{"formula": "zincospiroffite (Zn2Te3O8)", "experiment": "static permittivity 16.2 (monoclinic, ceramic, microwave)", "xc": "LDA", "εs": 17.5}
{"formula": "BiVO2(SeO3)2", "sg": "P2_1/c", "experiment": "volume 13.71 Å³/atom (293 K, diffraction)", "xc": "vdW-DF2", "volume [Å³/atom]": 15.0}
{"formula": "LiCaAlF6 (LiCAF)", "xc": "PBE+D3", "K0 [GPa]": 70}
{"formula": "HoB2", "sg": "P6/mmm", "experiment": "volume 11.85 Å³/atom (diffraction)", "xc": "PBE", "volume [Å³/atom]": 11.9}
{"formula": "MnB4", "sg": "P21/c", "experiment": "MnB4 (C2/m): volume 7.33 Å³/atom (diffraction)", "xc": "HSE06", "volume [Å³/atom]": 7.1}
{"formula": "LBO (LiB3O5)", "experiment": "a = 8.439, b = 7.372, c = 5.195 Å (123 K, diffraction, on the paper's own axes)", "xc": "vdW-DF2", "a [Å]": 8.484, "b-axis length [Å]": 7.427, "c-axis lattice parameter [Å]": 5.287}
{"formula": "TlSe-type TlInTe2", "xc": "PBE0", "formation energy from the elements [eV per atom]": -0.49}
{"formula": "cubic La2O3", "sg": "Ia-3", "experiment": "volume 18.62 Å³/atom (diffraction)", "xc": "vdW-DF-cx", "volume [Å³/atom]": 18.1}
{"formula": "Ba2B10O17", "sg": "P-1", "case": "on the r2SCAN structure", "xc": "G0W0@r2SCAN", "calculated bandgap [eV]": 9.02}
{"formula": "kesterite Cu2ZnGeS4", "sg": "I-4", "experiment": "a = 5.342, c = 10.51 Å (X-ray diffraction)", "xc": "BEEF-vdW", "a [Å]": 5.406, "c-axis lattice parameter [Å]": 10.699}
{"formula": "V2AlC MAX phase", "sg": "P6_3/mmc", "xc": "revTPSS", "remark": "without LO-TO splitting", "ω_max(Γ) [cm⁻¹]": 720}
{"formula": "VAu2", "sg": "Cmcm", "xc": "LAK", "formation energy from the elements [eV per atom]": -0.12}
{"formula": "Heusler Ni2NbGa", "sg": "Fm-3m", "experiment": "a = 5.956 Å (experimental value quoted from Waki et al.)", "xc": "r2SCANh", "a [Å]": 5.918}
{"formula": "TmZn", "sg": "Pm-3m", "experiment": "volume 21.70 Å³/atom (diffraction)", "xc": "OFR2", "volume [Å³/atom]": 20.7}
{"formula": "tetragonal scheelite BiVO4", "xc": "optB86b-vdW", "formation energy from the elements [eV per atom]": -2.12}
{"formula": "tetragonal CsPb2Br5", "sg": "I4/mcm", "experiment": "bulk modulus 11.5 GPa (tetragonal layered, high-pressure diffraction)", "xc": "revPBE, Reuss's bound, as under hydrostatic pressure", "K0 [GPa]": 6}
{"formula": "calcite-type FeCO3", "experiment": "volume 9.75 Å³/atom (diffraction)", "xc": "LAK", "volume [Å³/atom]": 9.9}
{"formula": "TiP-type MoC", "experiment": "MoC (phase not stated): formation enthalpy -2 kcal/mol (298 K)", "xc": "RPBE", "formation energy from the elements [eV per atom]": 0.12}
{"formula": "D8m Cr5Si3", "experiment": "a = 9.16, c = 4.64 Å (tetragonal)", "xc": "vdW-DF3-opt2", "a [Å]": 9.031, "c-axis lattice parameter [Å]": 4.554}
{"formula": "Bi12TiO20", "sg": "I23", "case": "r²SCAN-relaxed geometry", "xc": "G0W0@r2SCAN, plus r2SCAN's shift by spin-orbit coupling", "calculated smallest valence-to-conduction band separation at the same k-point [eV]": 3.73}
{"formula": "clathrate-I Ba4Cu3Ge20", "experiment": "a = 10.676 Å (diffraction)", "xc": "PBE0", "a [Å]": 10.707}
{"formula": "calciotantite (CaTa4O11)", "experiment": "static permittivity 30 (in the basal plane, LCR meter)", "xc": "PBE+D3", "εs": 41.7}
{"formula": "BaAg2SnS4", "sg": "I222", "experiment": "volume 24.78 Å³/atom (diffraction)", "xc": "r2SCAN+D3", "volume [Å³/atom]": 24.7}
{"formula": "rutile SnO2", "sg": "P4_2/mnm", "experiment": "a = 4.73, c = 3.18 Å (cassiterite)", "xc": "revPBE+D3", "a [Å]": 4.793, "c-axis lattice parameter [Å]": 3.231}
{"formula": "NH4Cl", "sg": "P-43m", "xc": "r2SCAN0", "polycrystalline shear modulus G [GPa]": 14.1, "Young's modulus (isotropic average) [GPa]": 36.0, "aggregate Poisson's ratio": 0.271, "stiffness matrix element C11 [GPa]": 47.7, "stiffness matrix element C12 [GPa]": 15.4, "stiffness matrix element C13 [GPa]": 15.4}
{"formula": "CeWO4Cl", "sg": "Pc", "xc": "r2SCAN", "Ce spin magnetic moment ms [μ_B]": 0.91}
{"formula": "TlSe-type TlS", "experiment": "TlS (TlS II, α-NaFeO2 type, R-3m): optical gap 1.0 eV (298 K, metastable high-pressure phase, measured at ambient pressure; approximate, ±0.1 eV, optical absorption)", "xc": "r2SCANh", "calculated smallest valence-to-conduction band separation at the same k-point [eV]": 1.77}
{"formula": "GdRh2Si2", "sg": "I4/mmm", "xc": "B3LYP", "remark": "in its own antiferromagnetic order", "net spin moment [Bohr magnetons per atom]": 0.00}
{"formula": "3C-SiC", "sg": "F-43m", "experiment": "C44 256 GPa (cubic)", "xc": "vdW-DF3-opt2", "stiffness matrix element C33 [GPa]": 387, "stiffness matrix element C44 [GPa]": 244, "stiffness matrix element C66 [GPa]": 244}
{"formula": "orthorhombic YF3", "sg": "Pnma", "xc": "PBE", "calculated smallest valence-to-conduction band separation at the same k-point [eV]": 7.66}
{"formula": "EuF2", "sg": "Fm-3m", "experiment": "C44 29.91 GPa (single crystal)", "xc": "r2SCAN+D4", "stiffness matrix element C33 [GPa]": 126, "stiffness matrix element C44 [GPa]": 31.6, "stiffness matrix element C66 [GPa]": 31.6}
{"formula": "HoPO4", "sg": "I41/amd", "experiment": "volume 11.86 Å³/atom (diffraction)", "xc": "rVV10", "volume [Å³/atom]": 12.1}